DFT results

DFT (PBE) gives Tl2Y2S3O (Pm) (on the lattice of K2Y2S3O) an electron effective mass of 0.67 m_e.
PET-MAD-S 1.6 (machine-learned potential) gives ZrNbN2 (P4/mmm) a volume of 11.5 Å³/atom.
PET-OMat-S (machine-learned potential) predicts that Cr2Pt2SnSb (No. 160) (remark: not the ground state) has a lowest optical phonon at the zone centre (negative if imaginary) of 53.37 cm⁻¹.
PW91 predicts that cubic CsPbCl3 has a calculated band gap of 2.20 eV.
DFT (PBE) predicts that an isolated sheet of SnMoS4 (+1% biaxial strain in its plane) has a density of states within about 0.2 eV of the Fermi level of 0.396 states/eV per atom, an energy relative to the unstrained cell of 1.805 meV/atom and a mean in-plane stress, positive in tension of 0.827 N/m.
SevenNet-l3i5 (machine-learned potential) predicts that D019 Ti3In has a formation energy of -0.17 eV/atom.
CHGNet 0.3.0 (machine-learned potential) gives BiInGa2O6 (No. 146) (+2.4% shear strain between [1-100] and [0001]) an energy relative to the unstrained cell of 0.940 meV/atom and a shear stress of 0.972 GPa.
In experiments on TiO2 (P42/mnm), the volume is 10.39 Å³/atom (diffraction). PET-MAD-S 1.6+D3(BJ) (machine-learned potential) predicts that TiO2 (No. 180) has a volume of 19.6 Å³/atom.
DFT (PBEsol) gives GeTiO3 (No. 148) a hole mass (harmonic mean over directions) of 0.597 m_e.
DFT (PBEsol) gives In4Al2P5Sb (No. 6) a volume of 24.9 Å³/atom.
r2SCAN+D4 predicts that Zn5S4Se (No. 160) has a formation energy of -0.99 eV/atom.
DFT (PBE) gives Hf2ZrS6 (No. 164) (remark: doubtful: it includes the strain energy of another functional's geometry) a formation energy of -1.58 eV/atom.
LDA (VWN) gives Mn2AuZn (No. 123) (remark: not the ground state) a density of states within about 0.2 eV of the Fermi level of 0.725 states/eV per atom, a mean Fermi velocity of 3.757 10⁵ m/s, a spin polarisation near the Fermi level of -47.73 % and a largest spin moment on one atom of 3.535 μB.
DFT-LDA gives Ag5CuSn6 (No. 164) (-0.5% biaxial strain in the (0001) plane) a calculated band gap of 0.00 eV.
DFT (r2SCAN) predicts that TiW (Cmmm) has a density of states within about 0.2 eV of the Fermi level of 1.303 states/eV per atom, a mean Fermi velocity of 4.132 10⁵ m/s and an energy relative to the P4/mmm structure of -132.0 meV/atom.
DFT-LDA predicts that CsSnI2Br (No. 123) (+0.8% biaxial strain in the (001) plane) (remark: without LO-TO splitting) has a highest zone-center phonon of 77 cm-1.